{"formula": "In2SeS", "sg": "Cm", "case": "sheet, 1 layer", "xc": "HSE06@PBE", "computed minimum vertical band gap [eV]": 2.816}
{"formula": "hexagonal trisodium antimonide", "sg": "P63/mmc", "expt.": "band gap = 1.1 eV (α)", "xc": "revTPSS", "computed minimum vertical band gap [eV]": 0.637}
{"formula": "Pb2SeTe", "sg": "P4mm", "expt.": "PbSe0.5Te0.5 (alloy, Fm-3m): band gap = 0.3 eV (300 K, optical gap)", "xc": "HSE06@PBE", "computed minimum vertical band gap [eV]": 0.683}
{"formula": "aluminium nitride (AlN)", "case": "(10-10) surface, t_film = 8.1 Å", "expt.": "bulk AlN (wurtzite, P63mc): band gap = 6.2 eV (298 K)", "xc": "RPBE", "computed minimum vertical band gap [eV]": 2.676}
{"formula": "ScGeBiTe4", "sg": "R3m", "case": "sheet, 1 layer", "xc": "rev-vdW-DF2", "computed minimum vertical band gap [eV]": 0.919}
{"formula": "tetragonal tungstic oxide", "sg": "P4/ncc", "case": "(100) surface, t_film = 13.1 Å", "expt.": "bulk WO3 (P21/c): smallest direct gap = 3.5 eV (direct optical gap, photoelectrochemical)", "xc": "hybrid DFT (HSE06)", "computed minimum vertical band gap [eV]": 2.327}
{"formula": "HfSnS4", "sg": "Imma", "case": "(110) surface, 5.1 Å film", "xc": "HSE06@PBE", "computed minimum vertical band gap [eV]": 2.210}
{"formula": "YSc2N3", "sg": "I4/mmm", "case": "(110) surface, 6.9 Å film", "xc": "hybrid DFT (HSE06)", "computed minimum vertical band gap [eV]": 1.114}
{"formula": "ZnAs", "sg": "Pbca", "case": "(001) surface, 7.6 Å film", "xc": "HSE06@PBE", "computed minimum vertical band gap [eV]": 1.506}
{"formula": "Ge3Si", "sg": "R3m", "case": "(11-20) surface, 9.9 Å film, hydrogen-capped", "xc": "DFT (r2SCAN)", "computed minimum vertical band gap [eV]": 1.259}
{"formula": "beta-TaNO", "sg": "P21/c", "expt.": "smallest direct gap = 2.67 eV (powder, optical)", "xc": "PBE0@PBE", "computed minimum vertical band gap [eV]": 4.176}
{"formula": "O1-NiO2", "sg": "P-3m1", "case": "sheet, 3 layers", "xc": "vdW-DF", "computed minimum vertical band gap [eV]": 1.110}
{"formula": "B3AlN4", "sg": "P3m1", "xc": "HSE06@PBE", "computed minimum vertical band gap [eV]": 6.499}
{"formula": "antimony(III) selenide (Sb2Se3)", "sg": "Pnma", "case": "nanosheet, 1 monolayer", "expt.": "bulk Sb2Se3 (orthorhombic, Pnma): smallest direct gap = 1.17 eV (298 K)", "xc": "DFT (PBE)", "computed minimum vertical band gap [eV]": 0.895}
{"formula": "Pb3SeTe2", "sg": "Immm", "case": "(001) surface, t_film = 20.1 Å", "xc": "DFT (PBE)", "computed minimum vertical band gap [eV]": 0.351}
{"formula": "InGaAlN3", "sg": "P21", "case": "(001) surface, t_film = 4.9 Å", "xc": "HSE06@PBE", "computed minimum vertical band gap [eV]": 2.484}
{"formula": "BiYO2Te", "sg": "I4mm", "case": "(100) surface, t_film = 7.8 Å", "xc": "HSE06@PBE", "computed minimum vertical band gap [eV]": 1.955}
{"formula": "BiSb5Se3Te6", "sg": "Cm", "case": "nanosheet, 2-layer slab", "xc": "PBE+D3(BJ)", "computed minimum vertical band gap [eV]": 0.451}
{"formula": "silicon(IV) oxide (SiO2)", "sg": "C2221", "case": "(110) surface, t_film = 4.3 Å", "expt.": "bulk SiO2 (P42/mnm): optical gap = 8.75 eV (single crystal, 290 K, optical absorption threshold)", "xc": "HSE06@PBE", "computed minimum vertical band gap [eV]": 7.466}
{"formula": "palladium thiophosphate (Pd3P2S8)", "sg": "P-3m1", "case": "nanosheet, 1 monolayer", "xc": "DFT (LDA)", "computed minimum vertical band gap [eV]": 1.800}
{"formula": "ordered In0.5Ga0.5Se", "sg": "P-3m1", "xc": "r²SCAN+D4", "computed minimum vertical band gap [eV]": 0.834}
{"formula": "ordered Ga0.5Al0.5As0.5Sb0.5", "sg": "R3m", "case": "(11-20) surface, t_film = 4.2 Å", "xc": "DFT (PBEsol)", "computed minimum vertical band gap [eV]": 1.500}
{"formula": "β-gallia", "sg": "C2/m", "case": "(100) surface, t_film = 18.2 Å", "expt.": "bulk Ga2O3 (β, C2/m): smallest direct gap = 4.9 eV (ARPES)", "xc": "PW91", "computed minimum vertical band gap [eV]": 1.880}
{"formula": "rock-salt caesium chloride", "case": "(110) surface, t_film = 7.3 Å", "expt.": "bulk CsCl (Pm-3m): band gap = 8.2 eV", "xc": "hybrid DFT (HSE06)", "computed minimum vertical band gap [eV]": 5.105}
{"formula": "sodium orthothiostannate (Na4SnS4)", "sg": "P-421c", "case": "(001) surface, t_film = 3.5 Å", "xc": "DFT (PBEsol)", "computed minimum vertical band gap [eV]": 2.264}
{"formula": "β-Ga2Se3", "sg": "Cc", "case": "(010) surface, 11.7 Å film", "expt.": "bulk Ga2Se3 (β, Cc): band gap = 1.98 eV (300 K, electrical)", "xc": "GLLB-SC", "computed minimum vertical band gap [eV]": 2.623}
{"formula": "Ge2Si3", "sg": "C2/m", "case": "(001) surface, 16.0 Å film, hydrogen-capped", "xc": "PBE0@PBE", "computed minimum vertical band gap [eV]": 2.293}
{"formula": "wurtzite aluminium arsenide", "sg": "P63mc", "case": "(10-10) surface, t_film = 7.0 Å", "expt.": "bulk AlAs (F-43m): smallest direct gap = 3.1 eV", "xc": "HSE06@PBE", "computed minimum vertical band gap [eV]": 2.399}
{"formula": "ordered W0.5Mo0.5O3", "sg": "Amm2", "xc": "PBE0@PBE", "computed minimum vertical band gap [eV]": 3.085}
{"formula": "TaIrS4", "sg": "Pmn21", "xc": "PBE0@PBE", "remark": "doubtful: the step to a band edge, which was taken from another method's bands, may not hold here", "computed minimum vertical band gap [eV]": 1.763}
{"formula": "indium monoiodide (InI)", "case": "film with its surfaces parallel to the (001) planes, ca. 12 Å thick", "xc": "RPBE+D3", "computed minimum vertical band gap [eV]": 1.543}
{"formula": "α-cadmium(II) sulfate", "case": "(100) surface, t_film = 13.2 Å", "xc": "DFT (PBE)", "computed minimum vertical band gap [eV]": 3.040}